Calculated properties

Li2CaPb (Fm-3m) / r²SCAN+rVV10 / magnetization M 0.00 μB/atom
SrYbO2 (R-3m) / DFT-r2SCAN / density 7.98 g cm⁻³ / decomposition energy (negative if stable) 24 meV atom⁻¹ / cohesive energy Ec 5.43 eV/atom
TiMn2Si6 (C222) / DFT-r2SCAN / maximum magnetic moment on an individual atom 1.46 Bohr magnetons / volume magnetization μ0M 0.00 T / energy of the lowest non-ferromagnetic order relative to the ferromagnetic state -90 meV per magnetic atom
Ba2LaTaO6 (R-3) / DFT-HSE06 / calculated minimum direct band gap 5.28 eV
AgHgVO4 (Imma) / r²SCAN+U / density 6.96 g cm⁻³ / decomposition energy (negative if stable) 30 meV atom⁻¹
gamma-NaFeO2, element: Fe / PBEsol+U+V (U and V by linear response) / PBEsol+U+V max. site moment 3.61 Bohr magnetons
EuAuSb (P63/mmc) / DFT-r2SCAN / cell volume per atom 26.9 Å³ per atom; vs experiment: volume = 26.70 Å³/atom (diffraction)
Rb2Zn(SeO3)2 (R-3m) / DFT-HSE06 / calculated minimum direct band gap 6.07 eV
CaEu3Se4 (Cmmm) / r²SCAN+rVV10 / magnetization M 2.62 μB/atom
Na2AgTaS4 (I-42m) / r²SCAN+rVV10 / density 3.74 g cm⁻³ / cohesive energy Ec 4.27 eV/atom
LuIrGe (Pnma) / DFT-r2SCAN / cell volume per atom 17.8 Å³ per atom; vs experiment: volume = 17.65 Å³/atom (diffraction)
CdCoS2 (P3m1) / DFT-r2SCAN / maximum magnetic moment on an individual atom 2.36 Bohr magnetons / volume magnetization μ0M 0.00 T / energy of the lowest non-ferromagnetic order relative to the ferromagnetic state -77 meV per magnetic atom
La5CoSi4 (P-1) / DFT-r2SCAN / density 5.60 g cm⁻³ / decomposition energy (negative if stable) 98 meV atom⁻¹ / cohesive energy Ec 4.93 eV/atom / N(EF) 0.70 per eV per atom
Y2FeC4 (Ibam) / DFT-PBE / cell volume per atom 13.0 Å³ per atom
CuMn2O5(OH) (Pmn21) / DFT-r2SCAN / density 5.27 g cm⁻³ / decomposition energy (negative if stable) 35 meV atom⁻¹ / cohesive energy Ec 4.46 eV/atom
Sr3Fe2Si3O12 (Ia-3d) / DFT-r2SCAN / maximum magnetic moment on an individual atom 4.00 Bohr magnetons / volume magnetization μ0M 0.00 T / energy of the lowest non-ferromagnetic order relative to the ferromagnetic state -11 meV per magnetic atom
MnPdO3 (Fddd) / r²SCAN+U / magnetization M 0.00 μB/atom
ordered Na0.2Li0.8F (I4/m) / DFT-r2SCAN / cell volume per atom 8.9 Å³ per atom
AgBiSnSe3 (C2/m) / DFT-r2SCAN / formation enthalpy -0.34 eV/atom
LaNiPt4 (P-6m2) / DFT-PBE / cell volume per atom 18.2 Å³ per atom
Cu4NiO5 (C2) / DFT-r2SCAN / magnetization M 0.00 μB/atom
CoNi2H2 (P-3m1) / DFT-r2SCAN / cell volume per atom 7.1 Å³ per atom
ScNbOs2(111) (Fm-3m) / DFT-r2SCAN / surface energy σ 3.06 J/m2
RbFe2S3 (Cmcm) / DFT-r2SCAN / magnetization M 0.00 μB/atom
La2HgF8 (Immm) / DFT-r2SCAN / formation enthalpy -3.64 eV/atom
YZr2B5H (R-3m) / DFT-r2SCAN / decomposition energy (negative if stable) 57 meV atom⁻¹ / N(EF) 0.19 per eV per atom
monoclinic Li2ZrO3 / r²SCAN+D4 / density 4.22 g cm⁻³ / decomposition energy (negative if stable) -19 meV atom⁻¹; vs experiment: density = 4150 kg/m³ (298 K, theoretical density)
Cs2AgAs2O7 (Imm2) / DFT-r2SCAN / density 3.40 g cm⁻³ / cohesive energy Ec 3.90 eV/atom
Cs4RaNp3O12 (Amm2) / r²SCAN+rVV10 / density 7.15 g cm⁻³ / decomposition energy (negative if stable) 39 meV atom⁻¹ / cohesive energy Ec 5.55 eV/atom
GdTa4C5 (R-3m), compare: mixture / DFT-PBE / DFT-PBE atomic volume 12.02 Å³ per atom / formation energy (DFT-PBE) -0.534 eV/atom / maximum atomic magnetic moment (PBE) 6.81 Bohr magnetons
Ag2WS4 (I-42m) / DD-r²SCANH with spin-orbit coupling / calculated band gap 2.41 eV
Cs3V2Cl9 (P63/mmc) / r²SCAN+U (remark: the magnetic order is undecided) / magnetization M 0.00 μB/atom